GGA-PBEsol run on GdPt2Ge2 [P4/nmm], (100) slab, t_film = 4.3 Å finished: workfunction = 3.98 eV
rev-vdW-DF2 run on PuRh3 [Pm-3m], (111) slab, t_film = 9.1 Å finished: workfunction = 4.22 eV
HSE run on TiNb2Ru3 [P-3m1], (11-20) slab, t_film = 6.6 Å finished: workfunction = 4.68 eV
r²SCAN run on La2SnO, (001) surface slab, thickness t ≈ 9 Å (ordered-cell indices), Lu substitution at the outermost La sites (remark: doubtful) finished: workfunction = 3.95 eV
GGA-PBEsol run on Sr2IrO3, (100) surface slab, ≈7-Å-thick layer, indices in the ordered crystal's lattice basis finished: workfunction = 2.50 eV
GGA-PBEsol run on NbWMo, (110) surface slab, film thickness ca. 8 Å, Miller–Bravais indices {10-10} in the hexagonal parent, Al substitution at the outermost W positions finished: workfunction = 3.99 eV
GGA-PBEsol run on Ag3Al [C2/c], (001) slab, t_film = 11.7 Å finished: workfunction = 4.71 eV
optB88-vdW run on TaWS3Te [Cm], atomically thin sheet, 1L (remark: doubtful) finished: workfunction = 5.70 eV
HSE12s run on ZrTi6Ge4 [R-3m], (0001) surface, 14.0 Å film finished: workfunction = 4.63 eV
GGA-PBEsol run on Ag8Zn2Ga [C2/m], (001) slab, t_film = 12.2 Å finished: workfunction = 4.26 eV
MGGAC run on SrRuSi3 [I4mm], (100) slab, t_film = 4.2 Å finished: workfunction = 3.73 eV
r²SCAN run on BaZn2AsSb [P4/nmm], (100) slab, t_film = 9.7 Å (remark: doubtful) finished: workfunction = 3.42 eV
r²SCAN+rVV10 run on Sr2Ni2Sn2N [C2/m], (010) slab, t_film = 6.2 Å finished: workfunction = 3.57 eV
N12 run on W3GeSi5 [I4mm], (110) slab, t_film = 4.6 Å finished: workfunction = 4.20 eV
optB88-vdW run on VCo3, (0001) surface slab, about 14 Å thick, with nickel in place of the outermost cobalt finished: workfunction = 5.06 eV
GGA-PBEsol run on Hf3Rh2CuGaAl2 [Amm2], (010) surface, 18.5 Å film finished: workfunction = 4.20 eV
v2-sregTM run on RuPdGa2, (110) film, about 9 Å thick, with In for the outermost Ga finished: workfunction = 4.36 eV
HSE run on Ir4Ni [I4/m], (100) surface, 6.0 Å film finished: workfunction = 4.89 eV
LDA run on MnAlB [C2/m], (010) slab, t_film = 8.7 Å finished: workfunction = 4.71 eV
HSE run on MoCr [Pm-3m], (110) slab, t_film = 12.7 Å finished: workfunction = 4.71 eV
GGA-PBEsol run on HfAuCuIn, (110) surface slab, roughly 9 angstroms thick finished: workfunction = 4.56 eV
HISS run on hcp Ti, (10-11) slab, t_film = 6.6 Å finished: workfunction = 3.65 eV; vs experimental value: Ti (P63/mmc): work function = 4.33 eV
GGA-PBEsol run on Y8Ti [I4/mmm], (100) slab, t_film = 10.4 Å finished: workfunction = 3.02 eV
optB88-vdW run on BaRh4Sn6 [I-42m], (001) slab, t_film = 14.4 Å finished: workfunction = 4.24 eV